Calculated properties

HSE06 with spin-orbit coupling gives γ-glycine (C$_{2}$H$_{5}$O$_{2}$N) (P3$_{1}$, no. 144) a spin splitting at the conduction edge in HSE06 of 0.000 meV, a band gap with spin-orbit coupling in HSE06 of 6.87 eV, a spin splitting at the valence edge in HSE06 of 2 meV, a linear coefficient of the conduction edge's spin splitting in HSE06 of 0.00 eV Å, an excess of the least direct gap over the band gap with spin-orbit coupling in HSE06 of 0.08 eV and a valley splitting of the valence edge in HSE06 of 2 meV. Experimentally, it has an optical gap of 4.86 eV (UV-vis transmission).